formula	symmetry	case	method	remark	calculated band gap [eV]	expt.
Bi2Sb2Se3Te3	R3m	+1% uniaxial strain along [11-20]	PBE+D3(BJ)	-	0.20	-
ordered ZnSe0.5Te0.5	No. 115	-	SCAN	-	1.39	ZnSe0.5Te0.5 (alloy, F-43m): band gap = 2.3 eV
AlPb2TaO6	Pmm2	-	HSE06@PBE	-	3.02	-
ordered Mo0.75W0.25S1.25Se0.75	No. 156	+0.8% biaxial strain in the (0001) plane	vdW-DF-C09	-	0.58	-
In2SbBi	No. 99	at 1.5 GPa	DFT-LDA	-	0.00	-
MgHfAs2	No. 122	-	HSE06@PBE	-	1.89	-
Ba3SrZr2O8	Amm2	+1.5% uniaxial strain along [001]	HSE06@PBE	-	5.12	-
BaAu2Se4	I41/a	-	DFT (PBEsol)	-	0.52	-
tetragonal perovskite PbTiO3	-	-3% uniaxial strain along [100]	WC	-	1.90	-
ordered InGa0.5Al0.5O3	No. 187	-	DFT (PBE)	-	1.69	-
ZrAs	No. 225	-	PW91	-	0.00	ZrAs (P63/mmc): band gap = 0 eV (metallic, no gap)
ordered Sn0.25Si0.75C	No. 215	-0.5% biaxial strain in the (111) plane	mBJ+SOC	-	2.37	-
ordered GeS0.25Se0.75	No. 6	at 2 GPa	B3LYP	-	1.54	GeS0.25Se0.75 (alloy, Pnma): band gap = 1.27 eV (nanostructure, diffuse reflectance)
ordered PbZr0.5Ti0.5O3	No. 99	+0.75% uniaxial strain along [100]	DFT (PBEsol)	-	1.65	-
ordered GeTe0.5S0.5	No. 123	-	DFT (PBEsol)	-	0.00	-
InN	P-6m2	-	DFT (PBE)	-	0.00	InN (phase not stated): band gap = 0.7 eV (approximate, revised value)
Zn7S4Se3	No. 160	+1.6% biaxial strain in the (0001) plane	HSE06 hybrid DFT	-	2.57	-
ordered NaLiTe0.5Se0.5	No. 160	-	r2SCAN meta-GGA	-	2.70	-
marcasite-type FeSe2	Pnnm	-1.5% uniaxial strain along [001]	GW (G₀W₀@PBE)	doubtful: the step to a band edge, which was taken from another method's bands, may not hold here	0.57	unstrained FeSe2 (Pnnm): band gap = 0.9 eV
ZrGeO4	No. 115	-	HSE06 hybrid DFT	-	2.38	-
In2PSb	P3m1	-	B3LYP	doubtful: the k-mesh, or the interpolation on it, may be too coarse	0.53	-
ordered ZnIn0.5Al1.5O4	No. 8	-	DFT (PBE)	-	2.10	-
RuNiGe2	No. 123	+5.4% shear strain between [110] and [001]	r2SCAN meta-GGA	-	0.00	-
Pb4TeSe3	Pm-3m	-	DFT (PBEsol)	-	0.00	-